Simulation summary

| compound | space group | method | volume [Å3/atom] | experimental value |
|---|---|---|---|---|
| potassium tetrachloroplatinate(II) | P4/mmm | r2SCAN+rVV10 | 27.9 | volume = 29.23 Å³/atom (diffraction) |
| CdClF3Sr | P4/nmm | r²SCAN | 16.2 | - |
| PdPtRh2 | R3m | r²SCAN | 14.4 | - |
| AgMgPt8 | C2/m | GGA-PBE | 15.7 | - |
| Ce4Li2N4S3 | R3m | r2SCAN+rVV10 | 16.9 | - |
| Cs3PtH5 | P4/mbm | r²SCAN | 23.0 | - |
| CsSnBr3 | P4/mbm | r2SCAN+rVV10 | 38.0 | - |
| AlCuSiTe4 | I-4 | r2SCAN+rVV10 | 28.5 | - |
| dinickel boride | I4/mcm | GGA-PBE | 8.8 | volume = 8.82 Å³/atom (diffraction) |
| D03-ordered triiron aluminide | - | r²SCAN | 12.1 | - |
| GaIrMg | Pnma | GGA-PBEsol | 16.3 | - |
| BaPa2Ir3 | Cmcm | r²SCAN | 26.1 | - |
| CoIrK2S4 | P2/m | r2SCAN+rVV10 | 18.9 | - |
| cesium magnesium fluoride | R-3m | r2SCAN+rVV10 | 16.8 | - |
| AcRhSi3 | I4mm | r²SCAN | 18.9 | - |
| Ir2Si | Fm-3m | GGA-PBE | 15.0 | - |
| GdBrCl2 | Cm | r2SCAN+rVV10 | 32.7 | - |
| hafnon (hafnium orthosilicate) | - | r²SCAN | 10.8 | volume = 10.73 Å³/atom (diffraction) |
| BBa2H7 | P3m1 | r²SCAN | 13.1 | - |
| AlNaO6Ti2 | P-3 | r²SCAN | 10.8 | - |
| B2BaIr3 | P6/mmm | r²SCAN | 14.3 | - |
| CaCd2Ni4 | P42/mnm | r²SCAN | 16.1 | - |
| Rh2GaSi | P21/m | r²SCAN | 14.1 | - |
| Er2NiSn6 | Cmmm | r²SCAN | 23.8 | - |